Formula  Symmetry  System  Theory  Remark  Result  experimental value
Pd₂₈B₁₂O  #156  spin polarisation off  DFT-r2SCAN  -  mass density 10.31 g/cm3; cohesive energy (E_coh) 4.87 eV per atom; DOS at the Fermi level 0.347 per eV per atom  -
La₂Ni₃Ge  #187  -  DFT-r2SCAN  -  E_form -0.50 eV per atom  -
Ga4SnSb2Se  I-42m  -  r2SCAN+rVV10, averaged at 300 K  -  avg. m_h* 0.33 m0  -
V5Mn6Ga  Immm  j: 1.0, double counting: fixed, kelvin: 600  r2SCAN+DMFT at 600 K with J = 1 eV and a fixed double counting, paramagnetic  -  DMFT gap in the paramagnetic phase 0.0 eV  -
Li₂CaGeO₄  #121  -  HSE06+D3  -  atomic volume 10.4 Å³/atom  volume = 10.89 Å³/atom (diffraction)
ZnAl2S4  I-4  (101) surface  r2SCAN+rVV10  may be polar  surface energy per unit area 0.79 J m⁻²  -
Nb2Co3Ge  P63/mmc  -  DFT-r2SCAN  -  equilibrium crystal shape (ECS) elongation 1; flatness of the equilibrium crystal shape 1.06; surface energy weighted by Wulff facet area fractions 2.41 J m⁻²; E_f of a 5 nm nanoparticle 0.007 eV per atom; sphericity Ψ of the equilibrium particle shape 0.98  -
Y₂Cu₂Zn(011)  #71  -  DFT-r2SCAN  -  surface energy per unit area 1.16 J m⁻²  -
CuTaS₃  #62  -  an optimally tuned hybrid (PBE-based, with a spin-orbit correction)  -  min. direct gap minus E_g (optimally tuned hybrid DFT) 0.02 eV  -
BaCd₃Zn₈Te₁₂  #1  -  HSEsol  -  E_form -0.63 eV per atom  -
LaPtGe(110)  #109  -  DFT-r2SCAN  -  surface energy per unit area 1.07 J m⁻²  -
Hg2WO4  C2/c  (24-1) surface  DFT-r2SCAN  -  surface energy per unit area 0.32 J m⁻²  -